Calculated properties

δ-AuSn (P63/mmc), +2% uniaxial strain along [1-100] / TM / cell volume per atom 22.4 Å^3/atom [measured: unstrained AuSn (P63/mmc): volume 22.35 Å³/atom (diffraction)]
Ge5Si (P3m1) / r2SCAN / cell volume per atom 22.3 Å^3/atom
IrRh2Ga3 (P4/mmm) / rSCAN / cell volume per atom 13.7 Å^3/atom
In3Al4P4As3 (R3m) / PET-MAD-S 1.6 (machine-learned potential) / cell volume per atom 23.7 Å^3/atom